Computed values

According to BEEF-vdW, rock salt CaSe (remark: without LO-TO splitting) has a highest zone-center phonon frequency of 160 cm-1. Measurements on it find a highest zone-centre phonon of 168 cm⁻¹ (single crystal, infrared reflection).

According to rVV10, stibnite Sb2S3 in Pnma (remark: without LO-TO splitting) has a highest zone-center phonon frequency of 312 cm-1.